Computed values

In<sub>3</sub>CuAg [P3m1, #156] by PBE → calculated E<sub>g</sub> 0.00 eV
zinc-blende SiC, at 5 GPa by PBE0@PBE → calculated E<sub>g</sub> 2.88 eV; vs experiment: SiC (3C, F-43m) at ambient pressure: band gap = 2.36 eV (300 K)
BAlN<sub>2</sub> [P3m1, #156] by HSE06@PBE → calculated E<sub>g</sub> 5.56 eV
sulvanite-type TaCu<sub>3</sub>Te<sub>4</sub> by LDA → calculated E<sub>g</sub> 1.01 eV
NaCl-type CaSe by HSE06@PBE → calculated E<sub>g</sub> 3.07 eV; vs experiment: band gap = 3.85 eV
CaCl<sub>2</sub> [Fm-3m, #225] by GW (G0W0 from LDA) → calculated E<sub>g</sub> 7.54 eV; vs experiment: CaCl2 (Pnnm): band gap = 10.5 eV (single crystal, XPS and quantum yield)
ZnKSb [P-6m2, #187] by HSE06@PBE → calculated E<sub>g</sub> 1.23 eV
KBiS2 [R-3m] by GLLB-SC → calculated E<sub>g</sub> 2.87 eV; vs experiment: optical gap = 1.55 eV (at room temperature, by diffuse reflectance, on a powder)
rock-salt SrS, +3.6% uniaxial strain along [111], other dimensions held by LDA → calculated E<sub>g</sub> 2.20 eV; vs experiment: unstrained SrS (Fm-3m): band gap = 4.1 eV (298 K)
layered LCO, at 10 GPa by PBEsol (remark: doubtful) → calculated E<sub>g</sub> 1.06 eV
AlCuTe<sub>2</sub> [I-42d, #122] by GLLB-SC → calculated E<sub>g</sub> 2.45 eV; vs experiment: band gap = 2.06 eV (approximate)
V<sub>2</sub>ZrHfN<sub>4</sub> [P4/mmm, #123] by PBEsol → calculated E<sub>g</sub> 0.00 eV